Computed values

[Stillinger-Weber (force field)] Zn8S7Te (space group P3m1): volume = 21.1 Å³ per atom
[SevenNet-l3i5 (machine-learned potential)] Ti2CrN3 (space group No. 71): volume = 9.3 Å³ per atom
[DFT (PBEsol)] Li2BiNbO6 (space group No. 146): volume = 11.0 Å³ per atom
[PET-OMat-S (machine-learned potential)] W3Co3Ge2Si (space group No. 189): volume = 13.2 Å³ per atom
[MACE-MPA-0 (machine-learned potential)] caesium lead iodide (space group No. 38): volume = 51.1 Å³ per atom [experiment: CsPbI3 (Pnma): volume = 44.51 Å³/atom (295 K, diffraction)]
[PBE+D3(BJ)] hafnium ditelluride (space group No. 164), -3% uniaxial strain along [1-100]: volume = 28.0 Å³ per atom
[PET-OMat-S (machine-learned potential)] ZrWGe2Si2 (space group No. 5): volume = 15.9 Å³ per atom
[DFT (PBE)] Mg6VMn6 (space group C222): volume = 16.9 Å³ per atom
[DFT (PBE)] SnCSi2O8 (space group No. 47): volume = 8.7 Å³ per atom
[DFT (PBE)] Ge2Bi2Te5 (space group No. 8), -1% biaxial strain in the (100) plane: volume = 33.2 Å³ per atom
[DFT-LDA] WMoS3Se (space group P3m1), at 3 GPa: volume = 16.8 Å³ per atom
[PET-OMat-S (machine-learned potential)] CrPt2CoO4 (space group No. 2), +1.6% biaxial strain in the (010) plane: volume = 11.3 Å³ per atom
[GFN1-xTB (tight binding)] zincblende SiGe, -2% uniaxial strain along [111]: volume = 22.9 Å³ per atom
[DFT (PBE)] K2IBr (space group No. 123): volume = 36.7 Å³ per atom
[PET-OMAD-S (machine-learned potential)] Ga6P2As3Sb (space group Cm): volume = 22.6 Å³ per atom
[PBE+D3] demicheleite-(Br) (bismuth sulfide bromide): volume = 27.8 Å³ per atom [experiment: volume = 26.00 Å³/atom (diffraction)]
[DFT (PBE)] W3N8 (space group No. 65), -0.5% biaxial strain in the (100) plane: volume = 12.2 Å³ per atom
[PET-OMat-S+D3(BJ) (machine-learned potential)] HfTi3O8 (space group No. 115): volume = 10.2 Å³ per atom
[DFT (PBE)] HfZrN2 (space group P-6m2): volume = 11.9 Å³ per atom
[DFT (r2SCAN)] L12 ScGa3: volume = 16.9 Å³ per atom [experiment: volume = 17.17 Å³/atom (diffraction)]
[CHGNet 0.3.0 (machine-learned potential)] RbHgF3 (space group No. 221), +1% biaxial strain in the (001) plane: volume = 19.9 Å³ per atom [experiment: unstrained RbHgF3 (Pm-3m): volume = 17.86 Å³/atom (diffraction)]
[DFT (r2SCAN)] full-Heusler CrRu2Si (remark: not the ground state): volume = 12.8 Å³ per atom
[PBE+U] EuNd4Co10As10 (space group No. 139): volume = 16.9 Å³ per atom
[PET-MAD-S 1.6 (machine-learned potential)] SrPbTiSnO6 (space group R3m), -1.5% uniaxial strain along [0001]: volume = 12.7 Å³ per atom